compound & space group & case & observed & method & remark & result \\
\hline
RuPt & P-6m2, #187 & (11-20)-oriented surface, 9.6 Å slab & - & PBEsol+SOC & - & WF 4.94 eV \\
Ba2ZrS4 & I4/mmm, #139 & (100)-oriented surface, 9.9 Å slab & - & DFT-PBEsol & - & ionization energy 4.60 eV \\
Mo & Im-3m & - & volume = 15.58 Å³/atom (diffraction) & PET-OMAD-S (machine-learned potential) & - & mean atomic volume 15.3 Å^3/atom \\
Janus SnSSe & P3m1, #156 & 2D sheet, 3-layer & - & DFT-r2SCAN & doubtful & ionization energy 5.98 eV \\